Calculated properties

compound & space group & system & theory & remark & result & experiment \\
\hline
Fe5Ni3 & C222 & Zn substituting for Fe (site 3 of 4), under +2% of biaxial strain in the (001) plane ({110} on the underlying cubic axes), 5% Zn & DFT-PBEsol & - & cell parameter a 5.027 Å; lattice parameter b 7.319 Å; c-axis lattice parameter 4.896 Å; mean distance between the dopant and its 12 nearest neighbours 2.529 Å; relative variation of the volume per atom 0.449 % & - \\
ReSTe & I4̄m2 & neutral S vacancy, 24 atoms per supercell & revPBE & - & calculated electronic gap between occupied and empty levels 0.000 eV & - \\
Zr₂Au & I4/mmm & (101) slab, 15.7 Å thick film & DFT-PBEsol & - & mean nearest-neighbor separation 2.925 Å; film thickness (nucleus to nucleus) 14.24 Å; minimum distance between any two atoms 2.860 Å & - \\
magnesium peroxide & R3̄m & - & DFT-PBE & - & calculated VBM–CBM gap 2.47 eV & MgO2 (Pa-3): optical gap 4.41 eV (nanostructure, UV-Vis absorption) \\
Cd2ZnS3 & Imm2 & neutral Cd vacancy, 30-atom cell & DFT-PBEsol & doubtful: the moment doesn't fit the electron count, so bands are partly filled on this k-mesh & calculated widest band gap in the vicinity of the Fermi level 1.278 eV; calculated electronic gap between occupied and empty levels 0.000 eV & - \\
Sc2InN3 & Immm & Ge substituting for N (site 1 of 2), 1 in 15 & DFT-PBE & doubtful: the moment doesn't fit the electron count, so bands are partly filled on this k-mesh & calculated widest band gap in the vicinity of the Fermi level 0.273 eV; calculated electronic gap between occupied and empty levels 0.000 eV & - \\
YThNi₄B₄C₂ & Cmmm & - & DFT-r2SCAN & - & mean bond length at the Y site for 4-fold coordination 2.552 Å & - \\
gold & Fm3̄m & (311) slab, 3.7 Å thick film & EAM (force field) & - & surface formation energy 1.88 J/m2 & Au (Fm-3m): mean surface energy 1.41 J/m² (at melting point, in vacuum, zero creep) \\